DFT results

Within PET-OMAD-S (machine-learned potential), nitratine (nitrate of soda) (ε_biax = -2.4% in the (0001) plane) is found to have a V/N of 12.2 Å^3/atom. When unstrained NaNO3 (R-3c) is measured, the volume is 12.48 Å³/atom (293 K, diffraction). Within CHGNet 0.3.0 (machine-learned potential), cubic titanium [Fm-3m, No. 225] is found to have a V/N of 17.4 Å^3/atom. In the lab, Ti (P63/mmc) shows a volume of 17.64 Å³/atom (diffraction). Within PET-MAD-S 1.6 (machine-learned potential), trigonal PbSi₅C₆ [P3m1, No. 156] is found to have a V/N of 11.6 Å^3/atom. Within PBE+D3(BJ), monoclinic SnGeSb₄Te₈ [Cm, No. 8] is found to have a V/N of 31.0 Å^3/atom. Within LDA, orthorhombic CaMgAsBr [Pmm2, No. 25] (external pressure of 3 GPa) is found to have a V/N of 22.3 Å^3/atom. Within PBE, orthorhombic KLuTi₂O₆ [Amm2, No. 38] is found to have a V/N of 12.2 Å^3/atom. 4H-carborundum (starting from P63mc structure 2) was studied in r2SCAN, where its V/N equals 10.3 Å^3/atom. In experiments on SiC (R3m), the volume is 10.33 Å³/atom (diffraction). trigonal AgCu₂Sb [P3m1, No. 156] was studied in PET-MAD-S 1.6 (machine-learned potential), where its V/N equals 17.1 Å^3/atom. Within PBE, monoclinic Hf₂N₂O [Cc, No. 9] is found to have a V/N of 12.7 Å^3/atom. tetragonal hafnium titanate [I-4m2, No. 119] (uniaxially strained by +1% along [001]) was studied in RPBE, where its V/N equals 13.4 Å^3/atom. Within RPBE, NiCu2Zn [P4/mmm] (+2% biaxial strain in the (001) plane) is found to have a V/N of 12.6 Å^3/atom. Experimentally, unstrained NiCu2Zn (P4/mmm) has a volume of 12.01 Å³/atom (diffraction). Within LDA, TlPbCl2Br [Pmma] (at 6 GPa) is found to have a V/N of 24.5 Å^3/atom. Within PBE+D4, wurtzite aluminium antimonide (ε_biax = -1.2% in the (0001) plane) is found to have a V/N of 28.6 Å^3/atom. In experiments on unstrained AlSb (F-43m), the volume is 28.86 Å³/atom (diffraction). Co3S4 [Fd-3m] was studied in PBE, where its V/N equals 14.3 Å^3/atom. Experimentally, Co3S4 (Fd-3m) has a volume of 14.91 Å³/atom (diffraction). Within PET-OMat-S (machine-learned potential), monoclinic CdMnO₂ [C2/m, No. 12] (uniaxially strained by +0.8% along [100]) (remark: doubtful) is found to have a V/N of 12.6 Å^3/atom. vacancy-ordered double perovskite cesium hexachlorotungstate(IV) was studied in PBE, where its V/N equals 29.9 Å^3/atom. Experimentally, it has a volume of 29.87 Å³/atom (293 K, diffraction). trigonal TiTaW₂N₄ [P3m1, No. 156] (external pressure of 3 GPa) was studied in PBE, where its V/N equals 12.2 Å^3/atom. Within PBEsol, monoclinic Mg₂ZnPb₂ [P2/c, No. 13] is found to have a V/N of 25.0 Å^3/atom. tetragonal CoPdPt [I4mm, No. 107] was studied in EAM (force field), where its V/N equals 13.6 Å^3/atom. orthorhombic WTaSiN [Pmm2, No. 25] was studied in SevenNet-0 (machine-learned potential) (remark: doubtful: it relaxed to a cell whose proportions differ from the given one's by over 8%), where its V/N equals 13.7 Å^3/atom. orthorhombic Zr₃NbN₄ [Imma, No. 74] was studied in MACE-MPA-0 (machine-learned potential), where its V/N equals 12.0 Å^3/atom. Within PBEsol, orthorhombic Sr₄ZrTi₃O₁₂ [Pmmm, No. 47] (external pressure of 4 GPa) is found to have a V/N of 12.1 Å^3/atom. Within PBE, orthorhombic BaAl₂HfO₆ [Imm2, No. 44] is found to have a V/N of 11.3 Å^3/atom. Within LDA, TaNbCSi [R3m] is found to have a V/N of 13.6 Å^3/atom. Within PBE+U, orthorhombic Fe₃SiO₅ [Pmn2₁, No. 31] is found to have a V/N of 11.5 Å^3/atom. rhombohedral Sc₂GeSnO₆ [R3, No. 146] was studied in MACE-MPA-0 (machine-learned potential), where its V/N equals 12.8 Å^3/atom. orthorhombic SnGeSeTe [Pmm2, No. 25] was studied in LDA, where its V/N equals 26.9 Å^3/atom. Within RPBE+D3, orthorhombic GaAlNP [Pmc2₁, No. 26] (ε_biax = +0.75% in the (001) plane) is found to have a V/N of 15.7 Å^3/atom. trigonal CdZnSSe [P3m1, No. 156] (uniaxially strained by +3.6% along [0001]) was studied in PBEsol, where its V/N equals 23.7 Å^3/atom. Within PBEsol, GeSi4 [R3m] is found to have a V/N of 20.5 Å^3/atom. hexagonal BaHfSi₃O₉ [P-6c2, No. 188] (ε_biax = -0.8% in the (0001) plane) was studied in PET-MAD-S 1.6 (machine-learned potential), where its V/N equals 14.1 Å^3/atom. As measured, unstrained BaHfSi3O9 (P-6c2) has a volume of 14.20 Å³/atom (diffraction). Within MACE-MPA-0 (machine-learned potential), monoclinic CoNiGeSi [P2₁/m, No. 11] is found to have a V/N of 12.7 Å^3/atom.